r2SCAN+rVV10 gives CdHfN2 in R-3m a volume of 12.6 Å³/atom.
r2SCANh gives CsCa$_8$Ga$_9$Ta$_2$WSi$_6$O$_{42}$ in C2 a volume of 12.6 Å³/atom.
GGA-PBEsol predicts that LaCuO2 in P63/mmc has a volume of 17.7 Å³/atom. In the lab, LaCuO2 (R-3m) shows a volume of 18.10 Å³/atom (diffraction).
r²SCAN predicts that Ba3CaMgSi2N6 in Cc has a volume of 16.7 Å³/atom.
MS2 predicts that tetragonal tungsten silicide has a volume of 13.3 Å³/atom. In experiments on it, the volume is 13.48 Å³/atom (diffraction).
r²SCAN gives Ru$_4$GaAl$_4$Ge in Pmm2 a volume of 13.6 Å³/atom.
r²SCAN predicts that Zn$_5$O$_4$F$_2$ in Cm has a volume of 13.2 Å³/atom.
r²SCAN predicts that KBa2ReO6 in P21/c has a volume of 16.3 Å³/atom.
r²SCAN gives Sr$_6$Bi$_2$Se$_3$ in C2/m a volume of 38.5 Å³/atom.
r²SCAN gives Y$_3$NbO$_7$ in P1 a volume of 13.1 Å³/atom.
r2SCAN+rVV10 gives K$_4$Ba$_8$SbAs$_3$O$_4$ in P1 a volume of 29.4 Å³/atom.
r²SCAN predicts that Hf$_3$C$_2$O$_2$ in R$\bar{3}$m has a volume of 13.4 Å³/atom.
r2SCAN+rVV10 gives RaZn$_3$O$_4$ in P2/c a volume of 15.3 Å³/atom.
r²SCAN gives Zn$_2$Ga$_2$S$_5$ in P2$_1$ a volume of 20.8 Å³/atom.
r2SCAN+D4 predicts that 1T-moly disulfide has a volume of 18.0 Å³/atom. In experiments on MoS2 (R3m), the volume is 17.68 Å³/atom (diffraction).
r²SCAN predicts that Sr$_4$GeSi in P4/mmm has a volume of 37.1 Å³/atom.